DFT results

Within BLYP, tetragonal CoSc2 (I4/mcm, no. 140) is found to have a magnetic moment per atom of 0.00 μ_B/atom.
Within PBEsol, double perovskite WCoBa2O6 (remark: in its own antiferromagnetic order) is found to have a magnetic moment per atom of 0.00 μ_B/atom. Measurements on it find a saturation moment per atom of 0.21 μB (in a saturating field, 1.6 K, pulsed-field magnetization).
Within RPBE, BaMn2P2 (I4/mmm) (remark: in its own antiferromagnetic order) is found to have a magnetic moment per atom of 0.00 μ_B/atom.
Mn3B4 (Immm) was studied in AM05, where its magnetic moment per atom equals 0.27 μ_B/atom.
D022 Ni3V was studied in PBEsol, where its magnetic moment per atom equals 0.00 μ_B/atom.
double hexagonal close-packed La was studied in r2SCAN, where its magnetic moment per atom equals 0.00 μ_B/atom.
Within r2SCAN0, CaIrO3 (Cmcm) (remark: in its own antiferromagnetic order) is found to have a magnetic moment per atom of 0.00 μ_B/atom. When it is measured, the saturation moment per atom is 0.008 μB (polycrystal, 5 K, SQUID magnetometry).
tetragonal FeCuSe2 (P-42m, no. 111) was studied in HSE06+D3 (remark: D3 may have made this false; in its own antiferromagnetic order), where its magnetic moment per atom equals 0.00 μ_B/atom.